Compound & Space group & Case & Functional & Remark & Result & experiment \\
\hline
bcc V & - & under uniaxial strain of -0.75% in the [111] direction & DFT-r2SCAN & doubtful & bulk resistivity at room temperature 31 μΩ-cm & unstrained V (bcc, Im-3m): resistivity 20 μΩ cm (298 K) \\
Ti$_{3}$AlN$_{2}$ MAX phase & - & - & DFT-PBEsol & - & calculated band-gap energy 0.0 eV & - \\
orthorhombic Hf$_{4}$Ta$_{4}$SiGe$_{3}$ & Amm2 & - & DFT-PBEsol & - & E$_{form}$ -0.6 eV atom⁻¹ & - \\
MoSi2-type Ti$_{2}$Pd & I4/mmm & - & DFT-PBEsol & - & average volume per atom 16 Å3/atom & volume 16.00 Å³/atom (diffraction) \\